First-principles data

| Crystal | Space group | Case | Method | Remark | Result | observed |
|---|---|---|---|---|---|---|
| BiNa2SbO6 | #146 | +1% biaxial strain in the (0001) plane | PBE0@PBE | - | calculated lowest direct band-gap energy E_dir 3.857 eV | - |
| NbCu | R-3m | - | GGA-PBE | - | mean atomic volume 16 A^3/atom | - |
| nickel monosilicide (NiSi) | #59 | - | RPBE | - | density of states N(E) averaged over approximately E_F ± 0.2 eV 0.299 states/eV per atom; average band velocity magnitude at E_F 5.601 10⁵ m/s | - |
| SnRb2O2 | #19 | -1.5% biaxial strain in the (001) plane | GGA-PBE | - | largest Sn–ligand distance in the first coordination shell 2.113 Å; strain perpendicular to the (001) plane 0.469 % | - |
| wurtzite silicon carbide | - | +0.75% biaxial strain in the (0001) plane | GGA-PBEsol | - | calculated lowest direct band-gap energy E_dir 3.761 eV | unstrained SiC (3C, F-43m): smallest direct gap = 6.0 eV (298 K) |
| Ga3AlIn2N6 | P31m | - | PET-OMat-S+D3(BJ) (machine-learned potential) | - | single-crystal elastic constant C44 75.96 GPa; VRH Poisson's ratio 0.268; empirically predicted hardness H_V 13.16 GPa; polycrystalline P-wave velocity 6.754 km/s; polycrystalline transverse sound velocity 3.801 km/s; Debye characteristic temperature from elastic data 540.8 K | - |
| potassium manganese fluoride (KMnF3) | #123 | - | optB88-vdW | - | mean atomic volume 15 A^3/atom | KMnF3 (Pm-3m): volume = 14.66 Å³/atom (190 K, diffraction) |
| Ba5V3Ni2O15 | P-3m1 | - | PBE+U | - | unit-cell edge length a 5.754 Å; c-axis lattice parameter 11.93 Å | - |
| Zn7S5Se2 | #119 | - | GGA-PBEsol | - | hole effective mass (harmonic mean over directions) 0.349 mₑ | - |
| Ga2SeS | - | sheet | LDA | doubtful | CBM depth below vacuum 3.9 eV | - |
| MnNi3B2C2 | P-6m2 | - | GGA-PBE | doubtful: it includes the strain energy of another functional's geometry | heat of formation 0.3 eV atom⁻¹ | - |
| Zn3Mg2O5 | #119 | - | SevenNet-0 (machine-learned potential) | - | single-crystal elastic constant C44 67.13 GPa; VRH Poisson's ratio 0.350; polycrystalline P-wave velocity 6.359 km/s; polycrystalline transverse sound velocity 3.055 km/s; Debye characteristic temperature from elastic data 442.2 K | - |